DFT results

1. MgHfPtZn (space group F-43m, No. 216), -1.5% biaxial strain in the (001) plane: DFT-r2SCAN density 11.48 g cm⁻³, average distance from each atom to its closest neighbor 2.793 Å, shortest Hf nearest-neighbour distance 2.793 Å, maximum first-shell bond length around hafnium 2.793 Å, strain along the (001) plane normal 2.309 %
2. K2CdO2 (space group I4/mmm, No. 139): DFT-HSE06 density 3.372 g cm⁻³, average distance from each atom to its closest neighbor 2.254 Å, cell parameter a 3.925 Å, c 14.23 Å, mean distance between the potassium site and the 5 closest atoms 2.792 Å
3. RbCdSb (space group P6_3/mmc, No. 194): DFT-PBEsol shear modulus (VRH average) 15.02 GPa, isotropic Young's modulus in the Voigt–Reuss–Hill (VRH) scheme 37.08 GPa, stiffness matrix element C11 69.86 GPa, stiffness matrix element C12 27.55 GPa, stiffness matrix element C13 7.69 GPa, stiffness matrix element C33 23.18 GPa
4. Hf4Al3 (space group P6/mmm): DFT-PBEsol E_f -0.4 eV atom⁻¹
5. CaAu2GeS2Se2 (space group C2, No. 5): DFT-PBEsol electron effective mass m* 0.31 m_0
6. ScSbO4 (space group Cmmm, No. 65), -2% biaxial strain in the (010) plane: WC mean atomic volume 11 Å³ per atom
7. SrCa3Ge2O8 (space group Pm): MS0 mean atomic volume 12 Å³ per atom
8. KCl3 (space group R-3m): DFT-PBEsol lowest zone-centre optic mode frequency (negative when imaginary) 72.03 cm-1
9. CdGa2Se2Te2 (space group C2): DFT-PBEsol lowest zone-centre optic mode frequency (negative when imaginary) 51.72 cm-1
10. Co2B (space group C2/m): DFT (LDA) density of states within about 0.2 eV of the Fermi energy 1.213 states/eV per atom, electron spin polarization in an energy window around EF -53.85 %, highest spin moment of any atom 0.974 Bohr magnetons [expt.: Co2B (I4/mcm): ordered moment 0.81 μB (single crystal, for Co, magnetometry)]
11. Cs3Ag3As2 (space group R-3m, No. 166): PET-OMAD-S (machine-learned potential) E_f -0.3 eV atom⁻¹
12. Ba3SrHf4O12 (space group Amm2, No. 38), +3.6% biaxial strain in the (001) plane: DFT-PBEsol calculated band gap 3.4 eV
13. NaBiZr2O6 (space group R3, No. 146): DFT-HSE06 density 6.214 g cm⁻³, average distance from each atom to its closest neighbor 2.111 Å, cell parameter a 5.725 Å, mean distance between the zirconium site and the 6 closest atoms 2.107 Å
14. LaPd2Sn (space group R-3m, No. 166): DFT-PBEsol (remark: without LO-TO splitting) top zone-centre optical mode 175 cm-1
15. Cd5S2Te3 (space group Imm2): Stillinger-Weber (force field) (remark: without LO-TO splitting) top zone-centre optical mode 353 cm-1
16. CsLi3Cl4 (space group Cmmm, No. 65): HLE16 calculated band gap 6.8 eV
17. wurtzite BN, +0.5% biaxial strain in the (11-20) plane: DFT-r2SCAN mean atomic volume 6 Å³ per atom [expt.: unstrained BN (F-43m): volume 5.91 Å³/atom (diffraction)]
18. Ga5PBi3Sb (space group R3m, No. 160): DFT-r2SCAN density of states within about 0.2 eV of the Fermi energy 0.074 states/eV per atom
19. AlB2PAs2 (space group Imm2, No. 44), +1.2% uniaxial strain along [010]: DFT-r2SCAN lowest zone-centre optic mode frequency (negative when imaginary) 158.7 cm-1, lattice thermal conductivity at 300 K, averaged over x, y and z 102.0 W m⁻¹ K⁻¹, κl,avg (300 K, no isotope scattering) 103.1 W m⁻¹ K⁻¹
20. TiMo2SnS8 (space group P2/m, No. 10): r2SCAN+D3(BJ) E_f -0.8 eV atom⁻¹
21. Sc4PdHg (space group P4/mmm, No. 123): DFT-PBEsol density of states within about 0.2 eV of the Fermi energy 1.482 states/eV per atom, shear modulus (VRH average) 34.86 GPa, isotropic Young's modulus in the Voigt–Reuss–Hill (VRH) scheme 91.19 GPa, stiffness matrix element C11 117.8 GPa, stiffness matrix element C12 56.29 GPa, stiffness matrix element C13 65.49 GPa
22. B2PAs (space group I-42d, No. 122): PET-OMat-S+D3(BJ) (machine-learned potential) E_f -0.2 eV atom⁻¹
23. Rh4Sn3Pb5 (space group P-43m, No. 215): MACE-MPA-0 (machine-learned potential) S-wave velocity of the polycrystalline material 1.401 km/s, θD^el 163.1 K
24. LaOs2Al2B (space group P4/mmm, No. 123): DFT (LDA) mean atomic volume 16 Å³ per atom